DFT results

When rubidium calcium hydride (RbCaH<sub>3</sub>) (No. 221) (biaxially strained by +1.6% in the (001) plane) is calculated with HSE03, the mean electron effective mass is 0.49 m_e. When ordered Cd<sub>0.125</sub>Hg<sub>0.125</sub>Zn<sub>0.75</sub>Te (No. 8) (+3% [010] uniaxial strain) is calculated with PBEsol, the computed band gap is 0.54 eV. We ran PBEsol on Ni2Pd4Cu3Sn3 (P3m1) (at 6 GPa) and found that its density of states within about 0.4 eV of the Fermi level is 0.458 states/eV per atom. We ran PBEsol on tetragonal U<sub>4</sub>Ir<sub>4</sub>TlIn (P4/m, tetragonal) and found that its density of states within about 0.2 eV of the Fermi level is 2.006 states/eV per atom, its spin polarisation near the Fermi level is 41.95 % and its largest spin moment on one atom is 0.584 μB. We ran r²SCAN on Bi2O2Se (I4/mmm) (+1.5% uniaxial strain along [100]) and found that its volume is 18.7 Å³/atom. In the lab, unstrained Bi2O2Se (I4/mmm) shows a volume of 18.49 Å³/atom (diffraction). When cubic perovskite strontium ferrate(IV) (+2% biaxial (111) strain at constant perpendicular cell length) is calculated with optPBE-vdW, the net magnetic moment is 0.69 μB/atom. Measurements on unstrained SrFeO3 (Pm-3m) find a saturation moment per atom of 0.7 μB (in a saturating field, 4 K, pulsed-field magnetization along [111]). We ran BEEF-vdW on vysotskite (palladium monosulfide) (No. 84) and found that its volume is 18.1 Å³/atom. Measurements on it find a volume of 17.08 Å³/atom (diffraction). We ran PBEsol on BiSr<sub>5</sub>PO<sub>2</sub> (No. 8) and found that its mean electron effective mass is 0.18 m_e. We ran MACE-MPA-0 (machine-learned potential) on Ti<sub>4</sub>Zr<sub>2</sub>GeAs<sub>2</sub> (No. 38) (under 1.5 GPa pressure) and found that its volume is 17.4 Å³/atom. We ran r²SCAN+rVV10 on SbPbF7 (P-1) and found that its formation energy is -2.61 eV/atom. We ran rVV10 on LaCoGe (P4/nmm) (-0.75% biaxial strain in the (001) plane) and found that its net magnetic moment is 0.14 μB/atom. When CuPd<sub>2</sub>Zr<sub>3</sub> (No. 65) is calculated with PBEsol, the density of states within about 0.2 eV of the Fermi level is 1.036 states/eV per atom. We ran SevenNet-0 (machine-learned potential) on NiZn<sub>7</sub> (No. 225) and found that its bulk modulus is 100 GPa. When Cu<sub>2</sub>LaSi (No. 63) is calculated with PET-OMAD-S (machine-learned potential), the formation energy is -0.42 eV/atom. We ran HSE06 on PdGeS<sub>2</sub>Se (No. 12) (biaxially strained by +1.5% in the (010) plane) and found that its computed band gap is 2.14 eV. When Sn<sub>2</sub>TiIn<sub>3</sub>O<sub>6</sub> (No. 15) is calculated with PBEsol, the density of states within about 0.4 eV of the Fermi level is 0.234 states/eV per atom, the highest zone-centre vibration of the computed cell is 583.1 cm⁻¹ and the energy relative to the C2/m order with 67% unlike pairs is -20.88 meV/atom. When NbAgCu4 (F-43m) is calculated with r²SCAN, the volume is 13.3 Å³/atom. We ran LDA on PbRb<sub>2</sub>F<sub>2</sub>I<sub>4</sub> (No. 139) and found that its mean electron effective mass is 0.39 m_e. When Al<sub>3</sub>B<sub>4</sub>N<sub>4</sub>P<sub>3</sub> (No. 160) is calculated with rev-vdW-DF2, the formation energy is -0.56 eV/atom. We ran TASK on AgNSiO (No. 63) and found that its density of states within about 0.2 eV of the Fermi level is 0.304 states/eV per atom. When SnPbTe<sub>2</sub> (No. 2) is calculated with HSE12, the computed band gap is 0.69 eV. We ran r²SCAN on Zn<sub>4</sub>Mg<sub>2</sub>SSe<sub>5</sub> (No. 8) and found that its formation energy is -1.07 eV/atom. We ran PET-OMat-S (machine-learned potential) on SnIn<sub>4</sub>Cu<sub>3</sub> (No. 99) (remark: without LO-TO splitting) and found that its highest zone-center phonon frequency is 132 cm-1. We ran r²SCANh on ordered Mg<sub>0.5</sub>Cd<sub>0.5</sub>Se (No. 122) and found that its volume is 27.3 Å³/atom.